In the lab, unstrained GaN (F-43m) shows a highest zone-centre phonon of 552 cm⁻¹. zinc blende gallium nitride (space group F-43m, cubic) (+2.4% (110) biaxial strain, out-of-plane dimension fixed) was studied in PBEsol+D3(BJ) (remark: without LO-TO splitting), where its highest zone-center phonon equals 519 cm-1.
Within PBEsol, CV2 (space group P-3m1, trigonal) (strained +5.4% in shear between [0001] and [1-100]) (remark: without LO-TO splitting) is found to have a highest zone-center phonon of 716 cm-1.
Within LDA, TiZnAl (space group P-6m2, hexagonal) (lattice fixed to that of TiZnGa) (remark: without LO-TO splitting) is found to have a highest zone-center phonon of 399 cm-1.
Ca2CdSeO6 (space group R-3, rhombohedral) was studied in r2SCAN (remark: without LO-TO splitting), where its highest zone-center phonon equals 712 cm-1.
Within PBEsol, KLi4CuO2Se (space group P4/mmm, tetragonal) (remark: without LO-TO splitting) is found to have a highest zone-center phonon of 674 cm-1.
AuLiCu2 (space group P4/mmm) was studied in PBEsol (remark: without LO-TO splitting), where its highest zone-center phonon equals 420 cm-1.
strontium aluminum niobate (Sr2AlNbO6) (space group I4/m, tetragonal) was studied in MACE-MPA-0+D3(BJ) (machine-learned potential) (remark: without LO-TO splitting), where its highest zone-center phonon equals 818 cm-1.
Within r2SCAN, Ta6NiPt3 (space group Amm2, orthorhombic) (-0.75% isotropic strain within the (100) plane) (remark: without LO-TO splitting) is found to have a highest zone-center phonon of 185 cm-1.
AlBrI2 (space group P-1, triclinic) was studied in rVV10 (remark: without LO-TO splitting), where its highest zone-center phonon equals 408 cm-1.
Li2MgGeTe4 (space group I-4) was studied in LDA (remark: without LO-TO splitting), where its highest zone-center phonon equals 375 cm-1.
InAl3P2As2 (space group R3m) (-1% biaxial strain in the (0001) plane) was studied in r2SCAN (remark: without LO-TO splitting), where its highest zone-center phonon equals 458 cm-1.
CuC4N3 (space group Ima2, orthorhombic) was studied in HSE06+D3 (remark: without LO-TO splitting), where its highest zone-center phonon equals 2389 cm-1.
antiperovskite Ti3InN (-2% isotropic strain within the (001) plane) was studied in vdW-DF3-opt1 (remark: without LO-TO splitting), where its highest zone-center phonon equals 650 cm-1.
CaReF6 (space group R-3, rhombohedral) was studied in HSE06 (remark: without LO-TO splitting), where its highest zone-center phonon equals 666 cm-1.
HfTaNbC2 (space group Imm2, orthorhombic) (+2% (001) biaxial strain, out-of-plane dimension fixed) was studied in MACE-MPA-0 (machine-learned potential) (remark: without LO-TO splitting), where its highest zone-center phonon equals 612 cm-1.
Within r2SCAN, Be3Zn3S5Se (space group P3m1, trigonal) (-1% isotropic strain within the (0001) plane) (remark: without LO-TO splitting) is found to have a highest zone-center phonon of 631 cm-1.
Within PBEsol, AuIn (space group C2/m, monoclinic) (remark: without LO-TO splitting) is found to have a highest zone-center phonon of 138 cm-1.
Within r2SCAN, CdSe (space group P42/mnm) (remark: without LO-TO splitting) is found to have a highest zone-center phonon of 193 cm-1.
Within PBEsol, KLiTlSb (space group R3m, rhombohedral) (remark: without LO-TO splitting) is found to have a highest zone-center phonon of 357 cm-1.
AgGa2PSe2 (space group I-4m2, tetragonal) was studied in r2SCAN (remark: without LO-TO splitting), where its highest zone-center phonon equals 364 cm-1.
BeCdSn2As4 (space group I-4, tetragonal) was studied in PBEsol (remark: without LO-TO splitting), where its highest zone-center phonon equals 490 cm-1.
Ta2PtPd (space group Cmmm, orthorhombic) (+1.5% (001) biaxial strain, out-of-plane dimension fixed) was studied in HSE06 (remark: without LO-TO splitting), where its highest zone-center phonon equals 191 cm-1.
Within HSE06, ZnRh2 (space group Fd-3m, cubic) (remark: without LO-TO splitting) is found to have a highest zone-center phonon of 359 cm-1.
Nb3Sc2Zn (space group P4/mmm) (on the lattice of Zr3Sc2Zn) was studied in PBEsol (remark: without LO-TO splitting), where its highest zone-center phonon equals 177 cm-1.